Within GGA-PBE, EuAg4Sb2 (R-3m) is found to have a largest on-site spin moment of 6.564 μB. Within r²SCAN, a two-dimensional crystal of trigonal ZnTa2S4 (P-3m1) (thickness of 2 layers) (remark: doubtful) is found to have a mean density of states in a window of roughly ±0.2 eV centred on EF of 0.073 states/eV per atom. Experimentally, MgO (Fm-3m) has a surface energy of 1.2 J/m² (experimental). a h-magnesium monoxide(10-10) slab (18.1 Å thick film) was studied in GGA-PBE (remark: doubtful: it includes the strain energy of another functional's geometry), where its E_surf equals 1.05 J m-2. Within HSE, the point defect v_{Ge}[0] (site 2 of 2) in orthorhombic ordered Sn0.25Ge0.75O2 (Immm) (36 atoms/cell) is found to have a calculated widest DOS gap near the Fermi level EF of 0.873 eV, a calculated HOMO-LUMO gap of 0.000 eV, a net spin magnetic moment per cell of 4 μB and a largest on-site spin moment of 0.622 μB. Within SCAN, the point defect Sb_{Se} in NaCl-type tin(II) selenide (25% Sb doping) is found to have a calculated HOMO-LUMO gap of 0.000 eV. Within GGA-PBE, the point defect v_{Pd}[0] in tetragonal InPd (P4/mmm) ((001)-oriented, in-plane biaxial strain of +1%, supercell size 32 atoms) is found to have a mean density of states in a window of roughly ±0.4 eV centred on EF of 0.395 states/eV per atom. As measured, CuInSe2 (I-42d) has an ionisation energy of 5.65 eV (single crystal, (011) face, photoelectron spectroscopy). Within HSE, an orthorhombic copper indium selenide(100) slab (Pmn2_1) (6.2 Å thick film) is found to have an ionization potential of 5.66 eV. The point defect Pb_{Nb} in orthorhombic MoNbZr2N4 (Pmm2) (sublattice concentration 1/4) was studied in MACE-MPA-0 (machine-learned potential), where its substitution energy E_sub equals 3.88 eV. Within vdW-DF-cx, a GaCsS2-mC16(001) slab (11.0 Å thick film) is found to have a conduction band minimum below the vacuum level of 2.72 eV. Within GGA-PBEsol, the point defect v_{Sb}[0] in a sheet of BiSbSe2Te (20 atoms/cell) is found to have a separation of the outermost nuclei along the surface normal of 7.308 Å, an average outward relaxation of the first-neighbor shell around the defect of -0.046 Å and a maximum atomic displacement in the host lattice of 0.301 Å. A two-dimensional crystal of BiSbIBr5 was studied in HSE (remark: doubtful), where its conduction band minimum below the vacuum level equals 4.22 eV. a metallic silver(111) slab (4.8 Å thick film) was studied in SCAN, where its mean density of states in a window of roughly ±0.2 eV centred on EF equals 0.284 states/eV per atom. The point defect v_{S}[0] (site 2 of 3) in trigonal ordered Hf0.5Zr0.5S1.5Se0.5 (P3m1) (supercell size: 24 atoms, reference: pure elements) was studied in GGA-PBE (remark: doubtful: it includes the strain energy of another functional's geometry), where its defect formation enthalpy ΔHf equals 4.14 eV. Within r²SCAN, Sc3AlN4 (C2/m) (remark: doubtful: it includes the strain energy of another functional's geometry) is found to have an enthalpy of formation of -1.93 eV/atom. Within MACE-MPA-0 (machine-learned potential), ScLa2FeO6 (R-3) (remark: not the ground state) is found to have a cell volume per atom of 13.0 Å³ per atom. Within GGA-PBEsol, tetragonal Zn2Na2CSe (P4mm) is found to have a lattice constant a of 3.840 Å, a c of 7.116 Å, a theoretical density of 4.238 g cm⁻³, a nearest-neighbor distance averaged over all atoms of 2.448 Å and an average bond length from C to its 4 closest atoms of 2.072 Å.